[HSE06@PBE] rhombohedral BiLiO3 (R-3c): theoretical lowest direct bandgap = 1.750 eV [lab value: BiLiO3 (Pccn): optical gap = 1.7 eV (diffuse reflectance)]
[PBE] tetragonal TaSbS5 (I4mm): mean density of states in a window of roughly ±0.2 eV centred on E_F = 0.457 states/eV per atom
[PBEsol] monoclinic AlIn7P7As (Pm), under biaxial strain of +1% in the (001) plane: electron effective mass = 0.05 m_0
[PBEsol] LaScO3 (P63/mmc): density = 5.210 g cm⁻³, mean nearest-neighbour (NN) spacing = 2.122 Å, unit-cell parameter a = 3.737 Å, c-axis lattice parameter = 12.22 Å, La-site bond length averaged over the 6 nearest neighbours = 2.393 Å [lab value: LaScO3 (perovskite, Pnma): density = 5.786 g/cm³ (from unit-cell volume)]
[LDA] tetragonal BaLi2RbSe4 (I4mm): volume = 24.2 Å³ per atom
[r²SCAN+rVV10] monoclinic Mo3WO12 (Pm) (remark: doubtful: it includes the strain energy of another functional's geometry): formation energy per atom = -2.10 eV atom⁻¹
[MS2] B20 RuSi: theoretical lowest direct bandgap = 0.453 eV [lab value: band gap = 0.31 eV (activated resistivity)]
[r2SCAN] GeSSe, sheet (remark: doubtful): ionisation energy = 6.35 eV